Q: What does vdW-DF3-opt2 give for 1T-vanadium(IV) selenide in P-3m1, No. 164?
A: The shear modulus of a randomly oriented polycrystal is 30.1 GPa, the polycrystalline Young's modulus E is 73.4 GPa, the aggregate Poisson's ratio is 0.219, the c11 is 132 GPa, the c12 is 22.3 GPa and the c13 is 21.2 GPa.

Q: What does RPBE give for A15 niobium-three-tin in Pm-3n, No. 223?
A: The shear modulus of a randomly oriented polycrystal is 27.2 GPa, the polycrystalline Young's modulus E is 77.0 GPa, the aggregate Poisson's ratio is 0.418, the c11 is 203 GPa, the c12 is 132 GPa and the c13 is 132 GPa.
Experiment gives Nb3Sn (Pm-3n) a Young's modulus of 130 GPa (A15, polycrystal, 300 K, reacted layer, about 1-2 at.% Cu, slightly Sn-poor, vibrating reed), a C11 of 253.8 GPa (single crystal, 300 K, ultrasonic velocity) and a C12 of 112.4 GPa (A15, single crystal).

Q: What does HSEsol give for 211 MAX phase Nb2AlC?
A: The shear modulus of a randomly oriented polycrystal is 129 GPa, the polycrystalline Young's modulus E is 315 GPa, the aggregate Poisson's ratio is 0.225, the c11 is 342 GPa, the c12 is 102 GPa and the c13 is 126 GPa.
Measurements on it find a shear modulus of 117 GPa (polycrystal, ultrasonic speeds of sound), a Young's modulus of 294 GPa (polycrystal) and a Poisson's ratio of 0.21.

Task: estimate the LAK result for platinum.
Answer: shear modulus of a randomly oriented polycrystal 71.9 GPa, polycrystalline Young's modulus E 193 GPa, aggregate Poisson's ratio 0.345, c11 285 GPa, c12 169 GPa and c13 169 GPa
When Pt (Fm-3m) is measured, the shear modulus is 61 GPa (polycrystal, 291 K, pure, cast), the Young's modulus is 170 GPa (fcc, 293 K), the Poisson's ratio is 0.38 (293 K), the C11 is 358 GPa (fcc) and the C12 is 251 GPa (fcc).

Q: What does PBE give for titanium aluminium carbide 312 in P6_3/mmc, No. 194?
A: The shear modulus of a randomly oriented polycrystal is 128 GPa, the polycrystalline Young's modulus E is 302 GPa, the aggregate Poisson's ratio is 0.182, the c11 is 355 GPa, the c12 is 76.3 GPa and the c13 is 68.4 GPa.
When it is measured, the shear modulus is 124 GPa, the Young's modulus is 304 GPa (polycrystal, fine-grained) and the Poisson's ratio is 0.2 (295 K, pulse-echo ultrasound).

Task: estimate the vdW-DF-cx result for scheelite-type lead molybdenum oxide.
Answer: shear modulus of a randomly oriented polycrystal 27.0 GPa, polycrystalline Young's modulus E 72.1 GPa, aggregate Poisson's ratio 0.337, c11 113 GPa, c12 68.9 GPa and c13 52.8 GPa
In experiments on it, the shear modulus is 25 GPa (wulfenite, single crystal, 298 K, isotropic average), the Young's modulus is 66 GPa, the Poisson's ratio is 0.348 (298 K, Hill average from single-crystal elastic constants, ultrasonic pulse), the C11 is 109.2 GPa (single crystal), the C12 is 68.3 GPa (single crystal) and the C13 is 52.8 GPa (experiment of Coquin 1971).

Task: estimate the LDA result for antifluorite Mg2Sn in Fm-3m.
Answer: shear modulus of a randomly oriented polycrystal 32.0 GPa, polycrystalline Young's modulus E 78.2 GPa, aggregate Poisson's ratio 0.223, c11 82.8 GPa, c12 29.1 GPa and c13 29.1 GPa
Measurements on it find a shear modulus of 34.2 GPa (Voigt average from measured stiffnesses), a C11 of 82.4 GPa (300 K) and a C12 of 20.8 GPa (sound velocities).

Q: What does r2SCAN+D3 give for spinel manganous ferrite (remark: D3 may have made this false)?
A: The shear modulus of a randomly oriented polycrystal is 61.5 GPa, the polycrystalline Young's modulus E is 165 GPa, the aggregate Poisson's ratio is 0.342, the c11 is 228 GPa, the c12 is 147 GPa and the c13 is 147 GPa.

Q: What does MS2 give for L12 Zr3Al?
A: The shear modulus of a randomly oriented polycrystal is 58.5 GPa, the polycrystalline Young's modulus E is 148 GPa, the aggregate Poisson's ratio is 0.262, the c11 is 154 GPa, the c12 is 78.4 GPa and the c13 is 78.4 GPa.
In the lab, it shows a Young's modulus of 135 GPa (L1_2).

Task: estimate the LDA result for gillespite (BaFeSi4O10).
Answer: shear modulus of a randomly oriented polycrystal 27.0 GPa, polycrystalline Young's modulus E 73.9 GPa, aggregate Poisson's ratio 0.369, c11 156 GPa, c12 104 GPa and c13 69.3 GPa

Q: What does AM05 give for PdCrO2 in R-3m, No. 166?
A: The shear modulus of a randomly oriented polycrystal is 62.5 GPa, the polycrystalline Young's modulus E is 168 GPa, the aggregate Poisson's ratio is 0.342, the c11 is 208 GPa, the c12 is 101 GPa and the c13 is 158 GPa.

Task: estimate the RPBE result for hcp technetium.
Answer: shear modulus of a randomly oriented polycrystal 128 GPa, polycrystalline Young's modulus E 334 GPa, aggregate Poisson's ratio 0.305, c11 464 GPa, c12 219 GPa and c13 170 GPa
In experiments on Tc (P63/mmc), the shear modulus is 123 GPa (hcp, polycrystal, 298 K), the Young's modulus is 318 GPa (hcp, polycrystal, 298 K) and the Poisson's ratio is 0.309 (hcp, polycrystal, 298 K).

Q: What does BLYP give for Ba4Ru3O10 in Cmce, No. 64?
A: The shear modulus of a randomly oriented polycrystal is 34.1 GPa, the polycrystalline Young's modulus E is 90.7 GPa, the aggregate Poisson's ratio is 0.330, the c11 is 149 GPa, the c12 is 68.2 GPa and the c13 is 54.7 GPa.

Q: What does vdW-DF-cx give for cadmium monoantimonide in Pbca, No. 61?
A: The shear modulus of a randomly oriented polycrystal is 18.3 GPa, the polycrystalline Young's modulus E is 48.5 GPa, the aggregate Poisson's ratio is 0.325, the c11 is 66.4 GPa, the c12 is 36.0 GPa and the c13 is 30.2 GPa.

Task: estimate the r2SCAN result for eta′-Cu6Sn5.
Answer: shear modulus of a randomly oriented polycrystal 42.4 GPa, polycrystalline Young's modulus E 110 GPa, aggregate Poisson's ratio 0.303, c11 160 GPa, c12 63.8 GPa and c13 60.0 GPa
In experiments on Cu6Sn5 (C2/c), the shear modulus is 35.9 GPa (ultrasonic pulse-echo), the Young's modulus is 112.3 GPa (η, monoclinic) and the Poisson's ratio is 0.31 (ultrasonic pulse-echo).

Q: What does revPBE give for CaGeO3 perovskite in Pnma?
A: The shear modulus of a randomly oriented polycrystal is 94.9 GPa, the polycrystalline Young's modulus E is 236 GPa, the aggregate Poisson's ratio is 0.245, the c11 is 269 GPa, the c12 is 96.6 GPa and the c13 is 86.0 GPa.
Experiment gives it a shear modulus of 109 GPa (perovskite, isotropic aggregate value).

Q: What does r2SCAN+D3 give for Nb4AlC3 MAX phase?
A: The shear modulus of a randomly oriented polycrystal is 159 GPa, the polycrystalline Young's modulus E is 388 GPa, the aggregate Poisson's ratio is 0.223, the c11 is 453 GPa, the c12 is 133 GPa and the c13 is 141 GPa.
When it is measured, the shear modulus is 127 GPa, the Young's modulus is 306 GPa and the Poisson's ratio is 0.2 (413 MAX phase).

Task: estimate the PBE+D3 result for Ce7Ni3 in P6_3mc, No. 186 (remark: it relaxed far from the starting structure).
Answer: shear modulus of a randomly oriented polycrystal 16.9 GPa, polycrystalline Young's modulus E 46.3 GPa, aggregate Poisson's ratio 0.364, c11 75.7 GPa, c12 45.6 GPa and c13 44.8 GPa

Q: What does optB88-vdW give for caesium tetrachloromercurate in Pnma, No. 62?
A: The shear modulus of a randomly oriented polycrystal is 3.58 GPa, the polycrystalline Young's modulus E is 9.86 GPa, the aggregate Poisson's ratio is 0.379, the c11 is 35.9 GPa, the c12 is 9.4 GPa and the c13 is 7.9 GPa.

Task: estimate the optB88-vdW result for germanium.
Answer: shear modulus of a randomly oriented polycrystal 45.1 GPa, polycrystalline Young's modulus E 108 GPa, aggregate Poisson's ratio 0.197, c11 103 GPa, c12 37.3 GPa and c13 37.3 GPa
When it is measured, the shear modulus is 53.82 GPa (298 K, quasi-isotropic), the Young's modulus is 131.6 GPa (isotropic aggregate from single-crystal elastic constants), the Poisson's ratio is 0.278 (close to -s12/s11, cube-axis value), the C11 is 128.5 GPa and the C12 is 48 GPa (single crystal, 300 K).

Task: estimate the optB86b-vdW result for chalcopyrite CuInSe2 in I-42d.
Answer: shear modulus of a randomly oriented polycrystal 20.3 GPa, polycrystalline Young's modulus E 54.6 GPa, aggregate Poisson's ratio 0.343, c11 73.3 GPa, c12 49.8 GPa and c13 50.0 GPa
Experiment gives CuInSe2 (I-42d) a shear modulus of 21.81 GPa (polycrystal, 295 K, from pulse-echo speeds of sound), a Young's modulus of 68.8 GPa (chalcopyrite, ultrasound) and a Poisson's ratio of 0.35 (polycrystal, 295 K, from pulse-echo speeds of sound).

Task: estimate the BLYP result for orthorhombic lanthanum gallium oxide.
Answer: shear modulus of a randomly oriented polycrystal 68.8 GPa, polycrystalline Young's modulus E 177 GPa, aggregate Poisson's ratio 0.288, c11 194 GPa, c12 96.4 GPa and c13 89.0 GPa

Q: What does vdW-DF-cx give for elpasolite caesium silver bismuth chloride?
A: The shear modulus of a randomly oriented polycrystal is 10.7 GPa, the polycrystalline Young's modulus E is 28.6 GPa, the aggregate Poisson's ratio is 0.335, the c11 is 48.7 GPa, the c12 is 18.9 GPa and the c13 is 18.9 GPa.
Experimentally, it has a C11 of 42.8 GPa (single crystal, 293 K, Brillouin light scattering) and a C12 of 21.2 GPa (single crystal, 293 K, Brillouin light scattering).

Task: estimate the vdW-DF3-opt2 result for NbSe3 in P21/m.
Answer: shear modulus of a randomly oriented polycrystal 26.6 GPa, polycrystalline Young's modulus E 67.3 GPa, aggregate Poisson's ratio 0.264, c11 59.2 GPa, c12 20.4 GPa and c13 30.3 GPa
Experimentally, it has a Young's modulus of 250 GPa (298 K, along chain axis, vibrating reed).

Task: estimate the MS2 result for CsTi3Bi5 in P6/mmm, No. 191.
Answer: shear modulus of a randomly oriented polycrystal 16.2 GPa, polycrystalline Young's modulus E 40.2 GPa, aggregate Poisson's ratio 0.240, c11 90.8 GPa, c12 35.3 GPa and c13 10.9 GPa

Task: estimate the vdW-DF2 result for chromium(III) oxide chloride in Pmmn, No. 59.
Answer: shear modulus of a randomly oriented polycrystal 27.4 GPa, polycrystalline Young's modulus E 67.5 GPa, aggregate Poisson's ratio 0.231, c11 147 GPa, c12 30.0 GPa and c13 14.2 GPa

Task: estimate the optB86b-vdW result for rock-salt ZrN in Fm-3m.
Answer: shear modulus of a randomly oriented polycrystal 154 GPa, polycrystalline Young's modulus E 386 GPa, aggregate Poisson's ratio 0.254, c11 565 GPa, c12 110 GPa and c13 110 GPa
In experiments on it, the shear modulus is 160 GPa, the Young's modulus is 500 GPa (cubic), the Poisson's ratio is 0.25, the C11 is 471 GPa (rock salt) and the C12 is 88 GPa (rock salt).

Q: What does rVV10 give for V2AlC MAX phase in P63/mmc?
A: The shear modulus of a randomly oriented polycrystal is 130 GPa, the polycrystalline Young's modulus E is 311 GPa, the aggregate Poisson's ratio is 0.200, the c11 is 328 GPa, the c12 is 75.7 GPa and the c13 is 107 GPa.
Experimentally, V2AlC (P63/mmc) has a shear modulus of 116 GPa (polycrystal, ultrasonic speeds of sound), a Young's modulus of 235 GPa and a Poisson's ratio of 0.2 (211 MAX phase).

Task: estimate the r2SCAN result for titanite (calcium titanosilicate) in C2/c, No. 15.
Answer: shear modulus of a randomly oriented polycrystal 76.0 GPa, polycrystalline Young's modulus E 192 GPa, aggregate Poisson's ratio 0.265, c13 65.2 GPa, c44 54.3 GPa and c66 73.0 GPa

Task: estimate the revPBE result for neodymium scandium oxide in Pnma, No. 62.
Answer: shear modulus of a randomly oriented polycrystal 77.5 GPa, polycrystalline Young's modulus E 198 GPa, aggregate Poisson's ratio 0.278, c11 260 GPa, c12 101 GPa and c13 108 GPa

Q: What does AM05 give for monoclinic sodium nickel dioxide?
A: The shear modulus of a randomly oriented polycrystal is 66.0 GPa, the polycrystalline Young's modulus E is 166 GPa, the aggregate Poisson's ratio is 0.257, the c11 is 156 GPa, the c12 is 87.1 GPa and the c13 is 56.8 GPa.

Q: What does r2SCAN0 give for elemental rhodium?
A: The shear modulus of a randomly oriented polycrystal is 187 GPa, the polycrystalline Young's modulus E is 467 GPa, the aggregate Poisson's ratio is 0.249, the c11 is 501 GPa, the c12 is 215 GPa and the c13 is 215 GPa.
Experimentally, Rh (Fm-3m) has a shear modulus of 150 GPa (fcc), a Young's modulus of 386.4 GPa (fcc, annealed), a Poisson's ratio of 0.26 (fcc, 298 K, annealed), a C11 of 413 GPa (single crystal) and a C12 of 194 GPa (fcc, 300 K).